| crystal | space group | functional | remark | result | lab value |
|---|---|---|---|---|---|
| BaSnMo2O6 | R3m | r2SCAN meta-GGA | the magnetic order is undecided | net magnetization 0.05 μB/atom | - |
| RbPaF6 | Cmme | r2SCAN meta-GGA | - | formation energy from the elements -3.91 eV per atom | - |
| NiFeO2 | I41/amd | r2SCAN+U | - | volume 9.7 Å^3/atom | - |
| BiHgO2I | P4mm | r2SCAN+rVV10 | - | calculated density 8.14 g/cm3; cohesive energy per atom 2.87 eV per atom | - |
| RhSn2 | Fm-3m | r2SCAN meta-GGA | - | volume 21.3 Å^3/atom | RhSn2 (I4/mcm): volume 19.25 Å³/atom (diffraction) |
| K2NaYBi2 | Ibam | r2SCAN+rVV10 | - | calculated density 4.40 g/cm3; cohesive energy per atom 2.79 eV per atom | - |
| Rb2PoCl6 | P42/m | r2SCAN+rVV10 | - | calculated density 3.05 g/cm3; energy above the lowest-energy combination of other phases 51 meV atom⁻¹; cohesive energy per atom 2.92 eV per atom | - |
| HfPdSb | F-43m | DFT (PBE) | - | net magnetization 0.00 μB/atom | - |
| CsCrF4 | P-62m | DFT (PBE) | - | site magnetic moment (max.) 2.31 Bohr magnetons; magnetization 0.00 T; energy by which FM order is favored over the best competing order -29 meV per magnetic atom | - |
| Gd2Yb5O8 | Cmmm | r2SCAN meta-GGA | - | net magnetization 0.00 μB/atom | - |
| EuThRh2H6 | Fm-3m | r2SCAN meta-GGA | - | bulk modulus B 129 GPa | - |
| Eu2Co6Be9Si2 | R-3m | DFT (PBE) | - | net magnetization 0.00 μB/atom | - |